formula; space group; case; measured; functional; remark; result
ordered Cd0.25Zn0.75O; R-3m; -; -; DFT-PBEsol; -; "lowest optical phonon at the zone centre (negative if imaginary) 79.54 cm⁻¹; mean lattice thermal conductivity at 300 K 4.457 W/(m K); lattice thermal conductivity across the c axis at 300 K 4.482 W/(m K); lattice thermal conductivity along the c axis at 300 K 4.407 W/(m K); mean lattice thermal conductivity at 300 K with a single isotope of each element 4.493 W/(m K)"
La2Rh3Zn; R-3m; -; -; PET-MAD-S 1.6 (machine-learned potential); -; bulk modulus 109 GPa
cobalt monogermanide; Pnma; -2% biaxial strain in the (010) plane; -; vdW-DF-cx; -; density of states within about 0.2 eV of the Fermi level 0.813 states/eV per atom
ScInN2; P2/m; -; -; DFT (LDA); -; volume 12 Å³ per atom
ZrWO4; Pc; -; -; PET-MAD-S 1.6 (machine-learned potential); -; volume 11 Å³ per atom
PtPbSeTe; Pmn2_1; -; -; optB88-vdW; -; "density of states within about 0.2 eV of the Fermi level 0.474 states/eV per atom; shear modulus (Hill average) 13.80 GPa; Young's modulus (Hill average) 37.87 GPa; Poisson's ratio (Hill average) 0.372"
CsLaS2; R-3m; on the lattice of CsErS2; -; r2SCAN50; -; calculated smallest direct gap 5.542 eV
Rb3LaCl6; R-3; -; -; r2SCAN+D3(BJ)-ATM; -; static dielectric constant 6
GeSn4C; Cm; -; -; DFT-r2SCAN; -; volume 26 Å³ per atom
Ag2SbS3; Imm2; -; -; DFT-HSE06; doubtful: it relaxed to a cell whose proportions differ from the given one's by over 8%; formation energy -0.2 eV per atom
CuInSSe; I2_12_12_1; -1.5% uniaxial strain along [001]; unstrained CuInSSe (alloy, I-42d): band gap 1.2 eV; r2SCAN+SOC; -; calculated band gap 0.2 eV
Sr4AgAu3Bi4; Cm; -; -; DFT-PBEsol; -; volume 28 Å³ per atom